| crystal | space group | case | theory | result | measured |
|---|---|---|---|---|---|
| matlockite-type BaFI | P4/nmm | - | SevenNet-0+D3(BJ) (machine-learned potential) | volume 28.9 Å³/atom | volume = 28.74 Å³/atom (diffraction) |
| MgSnN2 | R3m | (11-20) surface, 6.8 Å film | PBE+D3(BJ) | surface energy 1.63 J/m2 | - |
| cubic RbBr(110) slab | Pm-3m | 16.8 Å film | HSE06@PBE | electron affinity 1.07 eV | - |
| monoclinic ordered In0.25Ga0.75Se | Cm | nanosheet, 1 layer | PBE+D3(BJ) | cleavage energy 0.30 J/m2 | - |